Calculations on CuGa3P2Te2 (space group P-4m2, #115) with AM05 yield a volume of 23.4 Å³ per atom.
With GGA-PBEsol, we obtain for Sr2Zn2In2CdGa3 (space group C2, #5) a volume of 22.5 Å³ per atom.
Calculations on TaWV2P4 (space group Fmm2, #42) with GGA-PBEsol yield a volume of 13.9 Å³ per atom.
With LDA, we obtain for Y2AlInI8 (space group P-1, #2) a volume of 38.2 Å³ per atom.
Calculations on AcSBr (space group P4/nmm, #129) (uniaxial strain ∥ [001]: +2.4%) with r²SCAN+SOC yield a volume of 32.6 Å³ per atom.
With vdW-DF2, we obtain for InB2AlP4 (space group Pm, #6) a volume of 18.8 Å³ per atom.
With SG4, we obtain for Zr6RhSn (space group Pm-3, #200) a volume of 20.4 Å³ per atom.
With vdW-DF, we obtain for K3BAs2 (space group C2/c, #15) a volume of 32.6 Å³ per atom.
With r²SCAN, we obtain for Zr6GaAl (space group P-6m2, #187) a volume of 20.9 Å³ per atom.
Calculations on TiTa3Zr2N6 (space group R32) with BEEF-vdW yield a volume of 11.0 Å³ per atom.
Calculations on Hf2MoN3 (space group Immm, #71) with r²SCAN yield a volume of 11.2 Å³ per atom.
Calculations on Ca2PtGaO6 (space group R-3, #148) (under an applied pressure of 12 GPa) with r²SCAN yield a volume of 10.6 Å³ per atom.
Calculations on kesterite BeCu2SnSe4 with GGA-PBEsol yield a volume of 21.1 Å³ per atom.
With r²SCAN+SOC, we obtain for CsKH2S2 (space group Pm) (+2% biaxial strain in the (100) plane) a volume of 28.2 Å³ per atom.
Calculations on LiZn2GaMg (space group I-4m2, #119) with r²SCAN+SOC yield a volume of 18.8 Å³ per atom.
Calculations on TeSe2 (space group C2/m, #12) ((100) plane strained biaxially by -4.5%) with LDA yield a volume of 29.2 Å³ per atom.
With GGA-PBEsol, we obtain for Al2O3 (space group R3m, #160) ((0001) plane strained biaxially by +1.5%) a volume of 9.4 Å³ per atom. As measured, unstrained Al2O3 (R-3c) has a volume of 8.49 Å³/atom (diffraction).
Calculations on YFe2S3 (space group P-3m1, #164) with r²SCAN (remark: not the ground state) yield a volume of 18.5 Å³ per atom.
With GGA-PBEsol, we obtain for ZnPbBi2 (space group I-42d, #122) a volume of 35.4 Å³ per atom.
With HSE, we obtain for CuAgZnSiTe4 (space group I-4) a volume of 28.5 Å³ per atom.
Calculations on SbGaO2S (space group P4mm, #99) with GGA-PBEsol yield a volume of 15.4 Å³ per atom.
Calculations on K2Na2TiTe4 (space group C222, #21) ((100) plane strained biaxially by -1%) with HSE yield a volume of 41.3 Å³ per atom.
Calculations on LaZr2Ir2 (space group I4/mmm, #139) with PET-MAD-S 1.6 (machine-learned potential) yield a volume of 22.8 Å³ per atom.
With r²SCAN, we obtain for In3AlP3As (space group Pmm2, #25) a volume of 25.0 Å³ per atom.
With WC, we obtain for NaGaH (space group R-3m, #166) a volume of 17.2 Å³ per atom.
Calculations on LaTiCu2Ga (space group I-4m2) with MS-PBEl yield a volume of 18.5 Å³ per atom.
With SevenNet-l3i5 (machine-learned potential), we obtain for Ca2RuN2 (space group I4/mmm) a volume of 16.2 Å³ per atom.
Calculations on C3BrN (space group P21/m, #11) with LDA (remark: doubtful: it relaxed to a cell whose proportions differ from the given one's by over 8%) yield a volume of 16.6 Å³ per atom.
With AM05, we obtain for Cd3HgS2Te2 (space group P3m1) a volume of 29.8 Å³ per atom.
With LDA, we obtain for C40 WSi2 a volume of 13.2 Å³ per atom. Experimentally, WSi2 (I4/mmm) has a volume of 13.48 Å³/atom (diffraction).
With GGA-PBEsol, we obtain for CdAs2 (space group I4122, #98) a volume of 24.7 Å³ per atom.
With HSE12s+SOC, we obtain for LaNi4Al (space group Cmmm, #65) a volume of 14.6 Å³ per atom.